DFT results

Task: estimate the SevenNet-0 (machine-learned potential) result for In2O3 (#148).
Answer: G_Hill 50.41 GPa, aggregate Young's modulus Y (VRH) 132.2 GPa, C11 234.4 GPa, C12 111.5 GPa, C13 65.55 GPa and C33 144.9 GPa
Experiment gives In2O3 (phase not stated) a Young's modulus of 160.03 GPa (film, 298 K, crystallised by plasma bombardment at -800 V bias, on glass, 30 nm indentation depth, nanoindentation).

Q: What does r²SCAN give for Ba2SnZrO6 (#123)?
A: The ΔH_f is -3.04 eV atom⁻¹.

Task: estimate the PBE0 result for NaMnBi (#129).
Answer: calculated band gap 1.78 eV

Task: estimate the PET-OMAD-S (machine-learned potential) result for CuGaCd (#47).
Answer: mean atomic volume 17.6 Å^3/atom

Q: What does PET-OMat-S (machine-learned potential) give for Ba2SrTi3O9 (#35) (-2.4% biaxial strain in the (010) plane)?
A: The elastic strain energy is 11.75 meV/atom and the mean in-plane stress σ_∥ (positive = tensile) is -6.278 GPa.

Q: What does r²SCAN give for In6SbAs5 (#156) (-3% uniaxial strain along [0001])?
A: The cell length a is 4.406 Å, the c is 20.81 Å, the D_calc is 5.625 g/cc, the average nearest-neighbour interatomic distance is 2.629 Å, the distance from arsenic to the closest atom in its first coordination shell is 2.601 Å and the maximum distance from As to its first-shell neighbors is 2.662 Å.

Task: estimate the optB86b-vdW result for ScAlN2 (P4/mmm) (+1.5% shear strain between [100] and [001]).
Answer: hole effective mass (harmonic mean over directions) 0.319 m_0, elastic strain energy 1.419 meV/atom and shearing stress (τ) 3.008 GPa

Task: estimate the rigid-ion Morse (force field) result for cubic perovskite BaZrO3 (-0.8% uniaxial strain along [111]).
Answer: elastic strain energy 0.640 meV/atom and uniaxial stress (tension positive) -1.728 GPa

Task: estimate the r²SCAN result for Al3As2PO12 (#5).
Answer: mean atomic volume 13.4 Å^3/atom

Task: estimate the PBE result for Ba3Ti2ZrO9 (#65).
Answer: ΔH_f -3.18 eV atom⁻¹

Q: What does PBEsol give for In2GaSb3 (#119)?
A: The C44 is 29.63 GPa, the Poisson's ratio ν_H in the Hill approximation is 0.284, the empirically estimated Vickers hardness is 3.440 GPa, the longitudinal sound speed in the polycrystalline material is 3.658 km s⁻¹, the v_t (polycrystal) is 2.009 km s⁻¹ and the Debye temperature Θ_D from the average sound velocity is 208.7 K.

Task: estimate the PBE result for Nd2Cu9Fe3P7 (#174).
Answer: ΔH_f -0.37 eV atom⁻¹

Q: What does r²SCAN give for Ti3NiSi4 (Pmm2) (at 16 GPa)?
A: The mean atomic volume is 12.3 Å^3/atom.

Task: estimate the PBE result for Zn4InGaO7 (#194) (+1.2% biaxial strain in the (0001) plane).
Answer: elastic strain energy 2.431 meV/atom and mean in-plane stress σ_∥ (positive = tensile) 2.760 GPa

Task: estimate the MACE-MPA-0 (machine-learned potential) result for PtNi5Ge2Si4 (#6).
Answer: lowest ω_opt(Γ) (< 0 if imaginary) 78.38 cm⁻¹

Q: What does EAM (force field) give for Al3Ni2 (#166) (+1% uniaxial strain along [0001])?
A: The elastic strain energy is 0.705 meV/atom and the uniaxial stress (tension positive) is 1.639 GPa.

Task: estimate the LDA result for Y3C2Br (P-3m1) (+0.75% biaxial strain in the (0001) plane).
Answer: cell length a 3.644 Å, c 9.744 Å, D_calc 5.493 g/cc, average nearest-neighbour interatomic distance 2.528 Å, distance from bromine to the closest atom in its first coordination shell 3.055 Å and maximum distance from Br to its first-shell neighbors 3.055 Å

Q: What does GW (G₀W₀@PBEsol) give for SnC (#186) (-2.4% uniaxial strain along [1-100])?
A: The calculated min. direct gap is 1.344 eV.

Q: What does PBE give for NaTaOH3 (#2)?
A: The mean atomic volume is 11.8 Å^3/atom.

Q: What does PBE give for a two-dimensional (2D) nanosheet of TaSnS3Se (+4% biaxial strain in its plane)?
A: The calculated band gap is 0.00 eV.

Task: estimate the PBE+D3(BJ) result for laitakarite (Bi4Se3) (#166).
Answer: mean atomic volume 29.8 Å^3/atom
Measurements on it find a volume of 30.08 Å³/atom (diffraction).

Q: What does PBEsol give for cubic perovskite AlLaO3 (remark: doubtful)?
A: The hole effective mass (harmonic mean over directions) is 0.891 m_0.

Task: estimate the HSE06 result for a two-dimensional (2D) nanosheet of CdCl2 (+3% uniaxial strain in its plane, at right angles to a shortest lattice vector).
Answer: electron affinity χ 3.61 eV

Task: estimate the PBE result for Ba2SrHf3O9 (#164).
Answer: ΔH_f -3.38 eV atom⁻¹